crystal & space group & case & expt. & theory & remark & result \\
\hline
Co3Fe2Ni5 & P4/mmm, tetragonal & - & - & WC & - & density of states within about 0.2 eV of the Fermi energy 1.363 states/eV per atom; spin polarisation near the Fermi level -78.87 %; largest on-site spin moment 2.806 μ_B \\
C3Si2Ta & Imm2, orthorhombic & under biaxial strain of +2% in the (001) plane & - & rev-vdW-DF2 & - & density of states within about 0.2 eV of the Fermi energy 0.229 states/eV per atom; energy difference ΔE with respect to the unstrained lattice 9.577 meV per atom; mean biaxial stress (tension positive) 6.349 GPa \\
rock-salt CrN & Fm-3m, cubic & cell parameters taken from VN & unstrained CrN (Fm-3m): ordered moment 2.4 μB (for Cr, in the orthorhombic phase below the Néel point, by neutron diffraction) & GGA-PBEsol & - & density of states within about 0.2 eV of the Fermi energy 1.276 states/eV per atom; ⟨vF⟩ 2.217 10⁵ m/s; spin polarisation near the Fermi level 66.20 %; largest on-site spin moment 2.082 μ_B \\
CoFeSi4 & R-3m, rhombohedral & [1-100] axis strained uniaxially by +1.2% & - & vdW-DF & - & density of states within about 0.2 eV of the Fermi energy 0.646 states/eV per atom; energy difference ΔE with respect to the unstrained lattice 0.632 meV per atom; σ (uniaxial, tension positive) 1.254 GPa \\
Cl2HfP2Si & Pm, monoclinic & 0.5 GPa & - & LDA+SOC & - & density of states within about 0.2 eV of the Fermi energy 0.147 states/eV per atom \\
CsCl-type RuSi & Pm-3m & +3.6% shear strain between [001] and [110] & - & r²SCAN & doubtful & density of states within about 0.2 eV of the Fermi energy 0.097 states/eV per atom \\
hcp Mg & - & - & - & GGA-PBEsol & - & density of states within about 0.2 eV of the Fermi energy 0.425 states/eV per atom; ⟨vF⟩ 9.393 10⁵ m/s; polarization-averaged intraband plasma energy 7.682 eV; intraband plasma energy for polarisation parallel to the basal plane 7.539 eV; unscreened plasma frequency along c 7.960 eV; direction-averaged ρλ 9.473 10⁻¹⁶ Ω m² \\
AlGaNSb & R3m, rhombohedral & - & - & rev-vdW-DF2 & - & density of states within about 0.2 eV of the Fermi energy 0.196 states/eV per atom \\